{"formula": "CaMg2PBi", "sg": "P3m1", "case": "ε_biax = +3.6% in the (11-20) plane", "xc": "LAK", "calculated band-gap energy [eV]": 0.60}
{"formula": "NaSbCl2I2", "sg": "P3m1", "case": "at 3 GPa", "xc": "PBE+D3(BJ)", "calculated band-gap energy [eV]": 1.26}
{"formula": "LaBiAl2O6", "sg": "P4/nbm", "xc": "HSE06@PBE", "calculated band-gap energy [eV]": 4.32}
{"formula": "BaSrTiSnO6", "sg": "Pmmm", "xc": "hybrid DFT (HSE06)", "calculated band-gap energy [eV]": 4.21}
{"formula": "Sn3PbS2Se2", "case": "sheet, +4.5% biaxial strain in its plane", "xc": "DFT (r2SCAN)", "calculated band-gap energy [eV]": 1.60}
{"formula": "BaFe2P2", "sg": "I4/mmm", "case": "-1% biaxial strain in the (100) plane", "xc": "DFT (PBEsol)", "calculated band-gap energy [eV]": 0.00}
{"formula": "TaNbO5", "sg": "Pmm2", "xc": "HSE06@PBE", "calculated band-gap energy [eV]": 3.93}
{"formula": "Ru2RhPt", "sg": "P2/m", "case": "under 5 GPa pressure", "xc": "DFT (PBEsol)", "calculated band-gap energy [eV]": 0.00}
{"formula": "TaNb5N6", "sg": "Pmm2", "xc": "TPSS", "calculated band-gap energy [eV]": 0.00}
{"formula": "wurtzite CdTe", "case": "relaxed from Cmc2_1", "xc": "DFT-LDA", "calculated band-gap energy [eV]": 0.67, "lab value": "CdTe (P63mc): band gap = 1.47 eV (film, UV-Vis absorption)"}
{"formula": "ordered In0.2Ga0.6Al0.2As", "sg": "R3m", "xc": "DFT (PBE)", "calculated band-gap energy [eV]": 0.00}
{"formula": "V2Nb3CN4", "sg": "Immm", "xc": "WC", "calculated band-gap energy [eV]": 0.00}
{"formula": "chalcopyrite AgGaS2", "xc": "MS2", "calculated band-gap energy [eV]": 1.22, "lab value": "band gap = 2.7 eV"}
{"formula": "ordered Ga0.75Al0.25As", "sg": "P-4m2", "xc": "HSE06@PBE", "calculated band-gap energy [eV]": 1.23, "lab value": "Ga0.75Al0.25As (alloy, F-43m): band gap = 1.81 eV (film, 300 K, direct, reflectivity)"}
{"formula": "ordered W0.5Mo0.5N", "sg": "C2/c", "xc": "DFT (PBE)", "calculated band-gap energy [eV]": 0.00}
{"formula": "ordered In0.25Ga0.75Te", "sg": "P3m1", "case": "uniaxial [1-100] strain of +1%", "xc": "HSE06@PBE", "calculated band-gap energy [eV]": 0.57}